{"compound": "Si3Ge5", "space_group": "P-43m", "system": "+1% biaxial strain in the (001) plane", "method": "DFT (LDA)", "V/N [A^3/atom]": 21.1}
{"compound": "HgF2", "space_group": "Fm-3m", "method": "MACE-MPA-0 (machine-learned potential)", "V/N [A^3/atom]": 15.2, "observed": "volume = 14.17 Å³/atom (diffraction)"}
{"compound": "CsGeI3", "space_group": "P4/mbm", "method": "DFT-r2SCAN", "me* [mₑ]": 0.10}
{"compound": "pyrochlore Lu2Zr2O7", "method": "DFT-PBEsol", "bulk modulus B0 [GPa]": 179}
{"compound": "Hf3Zr2CN4", "space_group": "Immm", "system": "+3.6% (001) biaxial strain", "method": "DFT-PBEsol", "V/N [A^3/atom]": 12.3}
{"compound": "LiAgIn2S4", "space_group": "I-4", "method": "DFT-PBEsol", "crystal density [g/cm^3]": 4.242, "nearest-neighbor distance averaged over all atoms [Å]": 2.445, "lattice parameter a [Å]": 5.745, "c-axis lattice parameter [Å]": 11.21, "mean bond length between the S site and its 4 nearest neighbours [Å]": 2.468}
{"compound": "SrIn2P2", "space_group": "P6_3/mmc", "system": "-1.5% strain applied along the [0001] axis", "method": "DFT-PBEsol", "V/N [A^3/atom]": 25.5, "observed": "unstrained SrIn2P2 (P63/mmc): volume = 25.86 Å³/atom (90 K, diffraction)"}
{"compound": "SrAsFeCrO6", "space_group": "R3", "method": "PET-OMat-S (machine-learned potential)", "lowest zone-centre optic mode frequency (negative when imaginary) [cm⁻¹]": -38.48}
{"compound": "Li2H6SeSO10", "space_group": "P1", "method": "DFT-PBEsol", "nearest-neighbor distance averaged over all atoms [Å]": 1.326, "c-axis lattice parameter [Å]": 7.614, "mean bond length between the Li site and its 6 nearest neighbours [Å]": 2.177}
{"compound": "NbSi3C2Ge2", "space_group": "P3m1", "method": "GFN1-xTB (tight binding)", "V/N [A^3/atom]": 16.6}
{"compound": "BiIn3O6", "space_group": "R3", "system": "+3% strain applied along the [11-20] axis", "method": "PET-OMAD-S (machine-learned potential)", "elastic strain energy [meV atom⁻¹]": 5.576, "tension-positive uniaxial stress [GPa]": 4.520}
{"compound": "delta2-MoN", "method": "WC", "electronic density of states near the Fermi level (within about 0.2 eV) [states/eV per atom]": 0.828, "⟨vF⟩ [10⁵ m/s]": 3.630}
{"compound": "Tb4Ru6CoGe6", "space_group": "Im-3m", "method": "DFT-PBE", "E_form [eV/atom]": -0.55}
{"compound": "Ti4IrNi3Si4", "space_group": "Pm", "method": "r2SCAN+rVV10", "electronic density of states near the Fermi level (within about 0.4 eV) [states/eV per atom]": 0.566}
{"compound": "GaSb", "space_group": "P4/mmm", "method": "DFT-PBEsol", "E_form [eV/atom]": 0.14, "observed": "GaSb (F-43m): formation enthalpy = -41.8 kJ/mol (298 K)"}
{"compound": "ScGaAlN3", "space_group": "P3m1", "method": "DFT-r2SCAN", "me* [mₑ]": 0.26}
{"compound": "Cd3SeTe2", "space_group": "Imm2", "method": "DFT-PBEsol", "Debye temperature (elastic) [K]": 167.3}
{"compound": "Pb3SnTi2O9", "space_group": "Cmmm", "method": "revPBE", "remark": "doubtful", "me* [mₑ]": 1.25}
{"compound": "InGaAlP3", "space_group": "Pmm2", "method": "DFT-PBEsol", "E_form [eV/atom]": -0.38}
{"compound": "Sr2ScTaO6", "space_group": "P4/mmm", "method": "MACE-MPA-0 (machine-learned potential)", "remark": "without LO-TO splitting", "top zone-centre optical mode [cm⁻¹]": 786}
{"compound": "MgCo3O4", "space_group": "Amm2", "method": "DFT-PBEsol", "remark": "not the ground state", "largest local spin magnetic moment μ_spin [μ_B]": 2.498}
{"compound": "Eu2Mn5Al12", "space_group": "R-3m", "method": "PBE+U", "largest local spin magnetic moment μ_spin [μ_B]": 6.700}
{"compound": "HfGeTi2O8", "space_group": "Pmm2", "system": "-2% (001) biaxial strain", "method": "r2SCAN+rVV10", "lattice parameter a [Å]": 3.034, "lattice parameter b [Å]": 3.609, "crystal density [g/cm^3]": 6.066, "nearest-neighbor distance averaged over all atoms [Å]": 1.870, "distance from titanium to the closest atom in its first coordination shell [Å]": 1.815, "maximum distance from Ti to its first-shell neighbors [Å]": 1.929}
{"compound": "Hf2CSi", "space_group": "Pmmn", "method": "SCAN", "calculated VBM–CBM gap [eV]": 0.00}
{"compound": "Ta3NbN4O4", "space_group": "Cm", "system": "-3% biaxial strain in the (100) plane", "method": "DFT-r2SCAN", "maximum distance from Nb to its first-shell neighbors [Å]": 2.273, "strain perpendicular to the (100) plane [%]": 3.428}
{"compound": "Sr2TiRuO6", "space_group": "I4/m", "system": "-0.5% (100) biaxial strain", "method": "PBE+U", "electronic density of states near the Fermi level (within about 0.2 eV) [states/eV per atom]": 0.582}
{"compound": "Ti3Al", "space_group": "Fm-3m", "method": "DFT-PBE", "net spin moment [μ_B/atom]": 0.46}
{"compound": "ZrTiVSi3", "space_group": "Amm2", "system": "strained +1.5% in shear between [001] and [010]", "method": "AM05", "electronic density of states near the Fermi level (within about 0.2 eV) [states/eV per atom]": 0.479, "elastic strain energy [meV atom⁻¹]": 1.258, "σ_shear [GPa]": 1.777}
{"compound": "TiNb", "space_group": "Cmmm", "method": "DFT-PBEsol", "V/N [A^3/atom]": 16.9}
{"compound": "SnSe", "system": "sheet, -2% biaxial strain in its plane", "method": "PW91", "me* [mₑ]": 0.10}
{"compound": "alpha-PtO2", "space_group": "P-3m1", "system": "+2.4% biaxial strain in the (0001) plane", "method": "PBE0@PBE", "calculated VBM–CBM gap [eV]": 3.26, "observed": "PtO2 (P-3m1): band gap = 1.3 eV (film, optical)"}
{"compound": "In4B4As3Sb5", "space_group": "Pmm2", "system": "-0.75% strain applied along the [100] axis", "method": "DFT-r2SCAN", "V/N [A^3/atom]": 23.8}